DFT results

Calculations on tetragonal CoAl$_{2}$PtIr$_{2}$ (I4/mmm) with DFT-PBEsol yield a net spin moment of 0.40 μ_B/atom.
With WC, we obtain for tetragonal CsI4MgRb (I4mm) a calculated E$_{g}$ of 2.70 eV.
Calculations on SrPtPoO6 (P312) with DFT-r2SCAN yield an electron band mass of 1.03 m_e.
Calculations on tungsten at the tantalum position (W$_{Ta}$) (4-fold site) in orthorhombic Ta$_{10}$Ge$_{5}$Si (F222) (substitution level 1/20) with DFT-r2SCAN yield an a-axis length of 9.310 angstrom, a lattice parameter b of 9.316 angstrom, a unit cell dimension c of 12.05 angstrom, an average bond length at the dopant site (4 nearest neighbors) of 2.540 angstrom and a relative change in volume per atom of -0.404 %.
With BEEF-vdW, we obtain for the (001) facet of orthorhombic Rh$_{2}$Mo (Pnma) (12.3 Å thick layer) an electron work function of 4.50 eV.
Calculations on a free-standing 2D crystal of monoclinic chromium thiophosphate (C2/m) (2 monolayers) with rev-vdW-DF2 yield a calculated E$_{g}$ of 0.59 eV. In the lab, bulk CrPS4 (C2/m) shows an optical gap of 1.4 eV (optical absorption edge).
With DFT-PBEsol, we obtain for the (001) facet of orthorhombic Ga$_{5}$NiIr$_{6}$ (Immm) (19.1 Å thick layer) an E$_{surf}$ of 1.56 J/m².
With HSE12, we obtain for rhombohedral Mg$_{2}$SeI$_{2}$ (R$\bar{3}$m) an electron band mass of 0.42 m_e.
Calculations on tetragonal Al$_{4}$AgCuNi$_{6}$ (I4/mmm) with PET-OMat-S (machine-learned potential) yield an average volume per atom of 12.3 Å³/atom.
With DFT-HSE06, we obtain for a neutral P-on-As antisite (next to 4 Ga) in InGa3P2As2 (P3m1) (32-atom cell) a calculated widest band gap in the vicinity of the Fermi level of 1.440 eV and a calculated E$_{LUMO}$ − E$_{HOMO}$ of 1.440 eV.
With r²SCAN+SOC, we obtain for the (100) facet of monoclinic MoV$_{2}$Nb$_{8}$ (C2/m) (22.6 Å thick layer) (remark: doubtful: it includes the strain energy of another functional's geometry) an E$_{surf}$ of 2.68 J/m².
With DFT-HSE06, we obtain for tetragonal In$_{8}$Hf$_{5}$Y (P4/mbm) (two widely spaced dopants) (remark: doubtful: it includes the strain energy of another functional's geometry) a pairwise interaction energy ΔE$_{int}$ (positive = repulsive) of 0.012 eV.
Calculations on the (110) facet of tetragonal Al$_{4}$Y$_{5}$La (P4/mmm) (7.5 Å thick layer) with DFT-r2SCAN (remark: doubtful: the cell's symmetry or starting geometry may have kept it from a lower structure) yield a density of states within about 0.2 eV of the Fermi energy of 1.153 states/eV per atom.
With r²SCAN+D3(BJ), we obtain for the (10$\bar{1}$0) facet of hexagonal NbTiSi (P$\bar{6}$2m) (5.9 Å thick layer) an E$_{surf}$ of 3.10 J/m².
With DFT-HSE06, we obtain for the (010) facet of monoclinic ZnBa$_{2}$NAs (P2$_{1}$/m) (6.2 Å thick layer) an E$_{surf}$ of 0.84 J/m².
With DFT-r2SCAN, we obtain for trigonal Ni$_{2}$IrSb$_{6}$ (P$\bar{3}$1m) an a-axis length of 6.671 angstrom and a unit cell dimension c of 5.040 angstrom.